{"compound": "VRuSi", "space_group": "F-43m", "system": "(110) surface, 4.0 Å film", "method": "PBEsol", "E_vac − E_F [eV]": 4.4}
{"compound": "Zn3CdMg2O6", "space_group": "Pmmm", "method": "PBEsol", "remark": "doubtful", "hole conductivity effective mass (directional harmonic mean) [mₑ]": 0.851}
{"compound": "GaIn5Se6", "space_group": "Cm", "system": "2D form, 1L", "method": "PET-OMAD-S+D3(BJ) (machine-learned potential)", "ΔH_f [eV/atom]": -0.3}
{"compound": "Al12WNbTa2", "space_group": "Pmmm", "system": "neutral Al-site vacancy (V(Al)) (site 5 of 6), 32 atoms per supercell, pure elements as reference", "method": "r2SCAN", "remark": "doubtful: it includes the strain energy of another functional's geometry", "ΔE_f [eV]": 1.5}
{"compound": "NiCoSi2(001) surface", "space_group": "P21", "system": "13.4 Å thick film", "method": "optB86b-vdW", "E_vac − E_F [eV]": 4.9}
{"compound": "BaMn2Sb2", "space_group": "I4/mmm", "system": "neutral Ba vacancy, 25-atom cell", "method": "PBEsol", "total spin moment m_s of the cell [Bohr magnetons]": 0.000, "max. atomic spin moment m_s [Bohr magnetons]": 3.451}
{"compound": "Ge4Se3S", "space_group": "R3m", "method": "GW (G0W0@PBE)", "calculated E_g [eV]": 0.5, "lab value": "GeS0.25Se0.75 (alloy, Pnma): band gap 1.27 eV (nanostructure, diffuse reflectance)"}
{"compound": "NiPt2Pd3Si3", "space_group": "Pm", "method": "PBEsol", "ΔH_f [eV/atom]": -0.7}
{"compound": "In2PSb", "space_group": "P3m1", "system": "(11-20) surface, 6.7 Å film", "method": "PET-MAD-S 1.6 (machine-learned potential)", "E_surf [J/m^2]": 0.5}
{"compound": "ScCdInO4", "space_group": "R3m", "system": "(11-20) surface, 5.2 Å film", "method": "LDA", "calculated min. direct gap [eV]": 1.233}
{"compound": "PtSnS4", "space_group": "C2/m", "system": "2D form, 2-layer", "method": "PBE0@PBE", "VBM depth below vacuum [eV]": 7.0}
{"compound": "BiBr3", "space_group": "P-31m", "method": "PBE+D3(BJ)", "calculated min. direct gap [eV]": 2.593}
{"compound": "NiFeP4", "space_group": "P2/m", "method": "PBEsol", "atomic volume [Å³/atom]": 13}
{"compound": "GeSc2SeTe3", "space_group": "Imm2", "method": "PBE", "calculated E_g [eV]": 0.2}
{"compound": "211 MAX phase AlV2C(10-10) surface", "system": "10.0 Å thick film", "method": "PBEsol", "calculated E_g [eV]": 0.0, "lab value": "bulk AlV2C (MAX phase, P63/mmc): band gap 0 eV (a metal, no gap)"}
{"compound": "hcp Ru", "space_group": "P63/mmc", "system": "neutral H interstitial, 36-atom cell", "method": "PBE", "largest displacement of a host atom [angstrom]": 0.037}
{"compound": "NbMnP", "space_group": "Pnma", "system": "(010) surface, 7.1 Å film", "method": "PBEsol", "E_vac − E_F [eV]": 4.4}
{"compound": "AlGa4PAs4", "space_group": "Imm2", "method": "GFN1-xTB (tight binding)", "atomic volume [Å³/atom]": 23}
{"compound": "Nb2WMo", "space_group": "Pmm2", "system": "Pb substituting for Nb (site 2 of 4), 6.25% Pb", "method": "PBE", "a-axis lattice constant [angstrom]": 3.229, "unit-cell parameter b [angstrom]": 4.603, "lattice parameter c [angstrom]": 9.188, "average distance from the dopant site to its 14 nearest neighbors [angstrom]": 3.039, "ΔV_atom/V_atom [%]": 1.073}
{"compound": "Cd4SeTe3", "space_group": "P3m1", "system": "Te-site P (P(Te)) (site 1 of 3), 1 in every 12 substituted", "method": "PBE", "a-axis lattice constant [angstrom]": 4.564, "lattice parameter c [angstrom]": 15.07, "average distance from the dopant site to its 4 nearest neighbors [angstrom]": 2.539, "ΔV_atom/V_atom [%]": -2.189}
{"compound": "GeSi2N4", "space_group": "P21/m", "system": "N-site O (O(N)) (site 3 of 4), 1 in every 16 substituted", "method": "PBEsol", "a-axis lattice constant [angstrom]": 7.804, "unit-cell parameter b [angstrom]": 2.955, "lattice parameter c [angstrom]": 7.822, "average distance from the dopant site to its 3 nearest neighbors [angstrom]": 1.879, "ΔV_atom/V_atom [%]": 1.282}
{"compound": "HfTiCN(11-20) surface", "space_group": "R3m", "system": "4.7 Å thick film", "method": "PBEsol", "E_vac − E_F [eV]": 3.6}
{"compound": "TiS2", "space_group": "P-3m1", "system": "2D form, 1L", "method": "LDA", "remark": "doubtful", "density of states within about 0.2 eV of the Fermi energy [states/eV per atom]": 0.178}
{"compound": "NbHfCN(11-20) surface", "space_group": "R3m", "system": "8.0 Å thick film", "method": "PBE", "mean nearest-neighbor separation [angstrom]": 2.125, "separation of the film's two opposite outermost atomic planes [angstrom]": 6.389, "separation of the closest pair of atoms [angstrom]": 2.062}